Computed values

HSE06 with spin-orbit coupling predicts that BaAgSb (space group P63/mmc) has a minimum direct gap minus fundamental gap from HSE06 with spin-orbit coupling of 0.49 eV and a SOC-induced band gap narrowing (HSE06) of 0.19 eV. r²SCAN predicts that V3CN (space group Cmcm) has a ρ of 6.28 g/cm3, an E_hull (compound itself excluded from the hull) of 43 meV/atom, an E_coh of 6.16 eV atom⁻¹ and an electronic DOS g(E_F) of 0.63 per eV per atom. r²SCAN predicts that CoFeS2 (space group I-42d) has a ρ of 4.07 g/cm3, an E_hull (compound itself excluded from the hull) of 17 meV/atom and an E_coh of 4.33 eV atom⁻¹. r2SCAN+U predicts that Bi2CoFeO6 (space group Pmc21) has a volume per atom of 13.3 Å3/atom. HSE gives Hg2B2O5 (space group P21/m) a calculated energy gap of 3.49 eV. r²SCAN predicts that Na4Cr3O6 (space group R-3m) has a ρ of 3.87 g/cm3, an E_hull (compound itself excluded from the hull) of 39 meV/atom, an E_coh of 4.52 eV atom⁻¹ and an electronic DOS g(E_F) of 0.03 per eV per atom. PET-MAD, in a cluster expansion on structures that the potential relaxed and DFT didn't gives LiLuO2 (space group I41/amd) (pair: Li Lu) a disordering temperature from a cluster expansion fitted to a machine-learning potential of 1591 K, a complete disordering temperature (MLIP-based cluster expansion) of 1619 K, an anti-site defect concentration at T = 1000 K (MLIP-trained CE) of 0.1 % and a cluster-expansion ordering energy based on a machine-learned interatomic potential of 70 meV/atom. r2SCAN+rVV10 gives HfVCrAl (space group F-43m) a net magnetization of 0.00 Bohr magnetons per atom. r²SCAN predicts that LiCeRu (space group Pnma) has an E_form of -0.24 eV atom⁻¹. r²SCAN predicts that BaRh4Ge4 (space group I4/m) has an E_form of -0.60 eV atom⁻¹. r²SCAN gives LiAu2Sn (space group P63/mmc) a bulk elastic modulus of 79 GPa. r²SCAN gives Ba3Ta6Si4O26 (space group P-62m) a volume per atom of 14.0 Å3/atom. As measured, Ba3Ta6Si4O26 (P-62m) has a volume of 13.91 Å³/atom (diffraction). r2SCAN+rVV10 predicts that tetragonal KN3 (space group I4/mcm) has a ρ of 2.13 g/cm3, an E_hull (compound itself excluded from the hull) of -43 meV/atom and an E_coh of 4.07 eV atom⁻¹. In the lab, KN3 (I4/mcm) shows a density of 2.04 g/cm³ (293 K). r2SCAN+rVV10 predicts that Zr2Cr3Ni (space group Cmcm) has a calculated energy gap of 0.00 eV. r²SCAN predicts that CaLa3C6 (space group R3c) has a net magnetization of 0.00 Bohr magnetons per atom. rev-vdW-DF2 gives WOsSi (space group F-43m) a ρ of 13.34 g/cm3 and an E_hull (compound itself excluded from the hull) of 144 meV/atom. r²SCAN predicts that Sr2OsO5 (space group C2/c) has a max. atomic moment of 0.76 μ_B, a μ_0M_s of 0.00 T and a min(E_non-FM) − E_FM of -63 meV per magnetic atom. a study of an altermagnet's splitting in HSE06 (with r2SCAN+rVV10's k-mesh correction) gives NaCuFe2Se4 (space group Cm) (remark: from a coarse k-mesh) a mean AM spin splitting at the HSE06 level of 0.091 eV. r2SCANh gives RbLuW2O8 (space group P-3m1) a net magnetization of 0.00 Bohr magnetons per atom. r²SCAN gives La5FePb3 (space group P63/mcm) a volume per atom of 32.5 Å3/atom. r²SCAN predicts that vanadium nitride (space group P63/mmc) has a ρ of 6.11 g/cm3, an E_hull (compound itself excluded from the hull) of 112 meV/atom, an E_coh of 5.97 eV atom⁻¹ and an electronic DOS g(E_F) of 0.34 per eV per atom. Measurements on VN (Fm-3m) find a density of 6.13 g/cm³ (298 K) and a cohesive energy of 293 kcal/mol. r2SCAN+U predicts that AgWF8 (space group Pm) has an E_form of -2.26 eV atom⁻¹. HSE gives sodium gadolinium sulfide (space group R-3m) a net magnetization of 0.00 Bohr magnetons per atom. Experiment gives it a saturation moment per atom of 1.8 μB (powder, 0.5 K, SQUID magnetometry). PBE+U linear response, mean field predicts that K2NiMnCl6 (space group P4/m) (transition: Néel) has a Néel temperature in the mean-field approximation (linear response) of 240 K. PBEsol+DMFT at 600 K predicts that vanadium monosulfide (space group P63/mmc) (double counting: following, kelvin: 600) has a percentage of magnetic-ion-derived states at the poorer edge of the DMFT gap E_g, reported as 0 if E_g is zero or set by a wide band of 88 %. r2SCAN+U predicts that LiNiMnO4 (space group P-1) has an E_form of -1.65 eV atom⁻¹. r²SCAN gives CeOs4B4 (space group P42/n) a max. atomic moment of 0.48 μ_B, a μ_0M_s of 0.00 T and a min(E_non-FM) − E_FM of -8 meV per magnetic atom. r²SCAN gives CsK2RhF6 (space group R3m) an E_hull (compound itself excluded from the hull) of 18 meV/atom. r²SCAN predicts that Ca3Nd2Zn7 (space group Pbcm) (remark: 4f moments left out) has a net magnetization of 0.00 Bohr magnetons per atom. HSE gives BaBiO2Br (space group P4/mmm) a calculated smallest direct gap of 3.03 eV. HSE predicts that BaAgAs (space group P-6m2) has an E_form of -0.89 eV atom⁻¹. r²SCAN gives LiCaRhCl6 (space group R3) a net magnetization of 0.00 Bohr magnetons per atom.